Simulation summary

Formula  Symmetry  System  Functional  Remark  Result  lab value
Au2CuSn3  C2/m  -1% uniaxial strain along [010]  MACE-MPA-0 (machine-learned potential)  -  energy relative to the unstrained cell 0.286 meV/atom; uniaxial stress, positive in tension -0.401 GPa  -
As2O5  Fdd2  +2.4% biaxial strain in the (100) plane  HSE06@PBE  -  computed smallest direct gap 4.026 eV  -
ordered WS₁.₂₅Se₀.₇₅  Cm  +1% axial strain along [001] at fixed cross-section  PBE+D3(BJ)  -  mean distance to the nearest neighbour 2.442 Å; shortest distance from W to its first shell of neighbours 2.405 Å; longest distance from W to its first shell of neighbours 2.537 Å  -
ScSbSe₃  -  atomically thin sheet  HSE  doubtful  ionization energy 5.26 eV  -
ordered In₀.₅Ga₀.₅Sb  P3m1  -  r²SCAN+D3(BJ)  doubtful  elastic constant C44 21.78 GPa; Poisson's ratio (Hill average) 0.274; Vickers hardness (empirical estimate) 3.948 GPa; longitudinal speed of sound in a polycrystal 3.857 km/s; transverse speed of sound in a polycrystal 2.153 km/s; elastic Debye temperature 226.0 K  -
PtRhW₆  P4/mmm  +2% isotropic strain within the (001) plane  DFT-LDA  -  density of states within about 0.2 eV of the Fermi level 0.933 states/eV per atom  -
MgGeO3  R32  -0.8% biaxial strain in the (11-20) plane  r²SCAN  -  volume 9.5 Å³/atom  unstrained MgGeO3 (C2/c): volume = 10.88 Å³/atom (293 K, diffraction)
Nb₂TaC₃  Immm  +2% isotropic strain within the (001) plane  PET-OMAD-S (machine-learned potential)  -  lowest optical phonon at the zone centre (negative if imaginary) 105.3 cm⁻¹  -
AlGa₃Ni₂La₂  Amm2  -  MACE-MPA-0 (machine-learned potential)  without LO-TO splitting  top optical phonon 275 cm-1  -
Al6N3PAs2  Cm  -  PBE+D3(BJ)  doubtful: the gap is so narrow that the bands may be crossed or inverted  computed smallest direct gap 0.200 eV  -
Mg3Zn5O8  C2  -  MACE-MPA-0 (machine-learned potential)  -  volume 12.9 Å³/atom  -
ordered BeI₁.₂₅Br₀.₇₅  P1  at 1.5 GPa  PBEsol+D3(BJ)+SOC  -  mean electron mass 0.48 m_e  -
Co₂RuMnGe₂  P3̄m1  -  GGA-PBEsol  -  computed band gap 0.00 eV  -
Be3MgS2Te2  R3m  -  PBEsol+D3(BJ)  -  volume 19.6 Å³/atom  -
tantalum nitride (TaN)  P6₃/mmc  -  AM05  -  density of states within about 0.2 eV of the Fermi level 0.216 states/eV per atom  -
Ru₂CaSrO₆  Amm2  -  GGA-PBEsol  -  energy of formation -1.90 eV/atom  -
Co₃Ru  R3̄m  -3% (0001) biaxial strain, out-of-plane dimension fixed  SevenNet-l3i5 (machine-learned potential)  -  energy relative to the unstrained cell 38.22 meV/atom; mean in-plane stress, positive in tension -19.00 GPa  -
InAl3P4  R3m  +1.5% biaxial strain in the (10-10) plane  WC  -  mean electron mass 0.34 m_e  -
AsAlO₃  R3m  at 3 GPa  r²SCAN  -  computed smallest direct gap 4.848 eV  -
Pb4C3Ge  Amm2  -  GGA-PBEsol  -  volume 21.6 Å³/atom  -
ordered CdSe₀.₅Te₀.₅  P3m1  +0.8% isotropic strain within the (0001) plane  GGA-PBEsol  without LO-TO splitting  top optical phonon 175 cm-1  -
LuYLa₂O₆  Pm  uniaxial [100] strain of +1.5%  GGA-PBE  -  lattice constant a 6.026 Å; lattice constant b 3.773 Å; lattice constant c 6.598 Å; density 7.059 g/cm³; mean distance to the nearest neighbour 2.266 Å; shortest distance from Lu to its first shell of neighbours 2.177 Å  -
HfCSi  Fdd2  at 1.5 GPa  optB88-vdW  -  volume 13.8 Å³/atom  -
cubic barium zirconate  -  -  GGA-PBEsol  doubtful  density 6.277 g/cm³  density = 6.26 g/cm³ (cubic, theoretical density)